{"compound": "tetragonal RhPt2Cu5", "space_group": "I4/mmm", "system": "neutral Rh-on-Cu antisite defect (next to 6 Cu, 4 Pt and 2 Rh), calculated in a cell of 32 atoms", "method": "DFT-PBEsol", "density of states within about 0.4 eV of the Fermi level [states/eV per atom]": 0.854}
{"compound": "trigonal Ti3Pt2NiGe3(11-20)", "space_group": "P3m1", "system": "slab thickness = 4.1 Å", "method": "DFT-HSE06", "calculated band gap [eV]": 0.68}
{"compound": "orthorhombic silver indium ditelluride", "space_group": "Pna21", "method": "N12-SX", "calculated band gap [eV]": 1.00, "measured": "AgInTe2 (I-42d): band gap 1.04 eV"}
{"compound": "Zr3Ni2Si4", "space_group": "C2/m", "method": "r2SCAN+rVV10", "volume [Å³/atom]": 15.2}
{"compound": "monoclinic Nb4W2C5", "space_group": "C2", "method": "DFT-HSE06", "density of states within about 0.4 eV of the Fermi level [states/eV per atom]": 0.306}
{"compound": "orthorhombic EuIrSn2", "space_group": "Cmcm", "method": "DFT-r2SCAN", "net moment [μB/atom]": 1.72}
{"compound": "monoclinic InAlSe2", "space_group": "C2/c", "method": "BLYP", "remark": "doubtful: it includes the strain energy of another functional's geometry", "energy of formation [eV/atom]": -0.86}
{"compound": "monoclinic ZnCu3Sn3SiP8", "space_group": "C2", "method": "DFT-r2SCAN", "density [g/cm³]": 4.500, "mean distance to the nearest neighbour [Å]": 2.312, "lattice constant a [Å]": 7.706, "lattice constant b [Å]": 11.03, "lattice constant c [Å]": 7.713, "β of the conventional cell [°]": 90.68}
{"compound": "tetragonal CsClF(110)", "space_group": "I4/mmm", "system": "slab thickness = 6.0 Å", "method": "DFT-HSE06", "surface energy [J/m2]": 0.08}
{"compound": "orthorhombic GeSi11", "space_group": "Fmm2", "system": "neutral vacancy on the Si sublattice (site 5 of 8), 36-site supercell, μ_Ge at the Ge-rich limit", "method": "DFT-r2SCAN", "defect formation energy [eV]": 3.77}
{"compound": "trigonal PdAuCuSn2(11-20)", "space_group": "P3m1", "system": "slab thickness = 6.6 Å", "method": "N12", "remark": "doubtful: it includes the strain energy of another functional's geometry", "surface energy [J/m2]": 0.78}
{"compound": "rhombohedral HfCoNiSi3", "space_group": "R3m", "system": "substitutional Al on the Ni site, 1 out of 4", "method": "AM05", "density of states within about 0.4 eV of the Fermi level [states/eV per atom]": 0.437}